Task: estimate the DFT-r2SCAN result for the (111) face of Sc2CoGa intermetallic (No. 38).
Answer: surface energy 1.28 J/m^2

Measurements on RhSe2 (Pa-3) find a volume of 17.84 Å³/atom (diffraction).
Q: What does r2SCAN+D3 give for pyrite-type RhSe2 (Pa-3)?
A: The V/N is 18.2 Å^3/atom.

Q: What does DFT-r2SCAN give for the (100) face of Cu24Al7Sn intermetallic (No. 221)?
A: The surface energy is 1.56 J/m^2.

Q: What does r2SCAN+rVV10 give for Sc3ZrSi3Bi (Cmcm)?
A: The density is 5.42 g/cm³, the decomposition energy ΔEd (compound minus competing phases) is 98 meV per atom, the cohesive energy is 5.27 eV/atom and the D(EF) is 0.53 per eV per atom.

Q: What does r2SCAN+rVV10 give for Li4CaLaSbTe2Se (No. 156)?
A: The density is 4.26 g/cm³, the decomposition energy ΔEd (compound minus competing phases) is 55 meV per atom and the cohesive energy is 3.77 eV/atom.

Q: What does DFT-HSE06 give for Ca8MgCd3As4Te6 (No. 164)?
A: The theoretical Eg (with SOC) is 1.61 eV.

Q: What does DFT-r2SCAN give for the (0001) face of Ru3Zn intermetallic (No. 164)?
A: The surface energy is 1.00 J/m^2.

Task: estimate the DFT-r2SCAN result for Ta2Nb2C3As2 (P63/mmc).
Answer: theoretical energy gap 0.00 eV

Q: What does DFT-r2SCAN give for SmPdSn intermetallic (No. 62) (remark: 4f moments left out)?
A: The net magnetic moment μ is 0.00 μB/atom.

Q: What does DFT-r2SCAN give for the BiW2Se3SBr2Cl(001) surface (No. 2)?
A: The surface energy is 0.02 J/m^2.

Task: estimate the DFT-r2SCAN result for Ni6GeSi2 (P-62m).
Answer: shear modulus G 76 GPa and Young modulus 202 GPa

Q: What does DFT-HSE06 give for LiNbSeS (No. 160)?
A: The theoretical lowest direct bandgap is 1.90 eV and the theoretical Eg (with SOC) is 1.07 eV.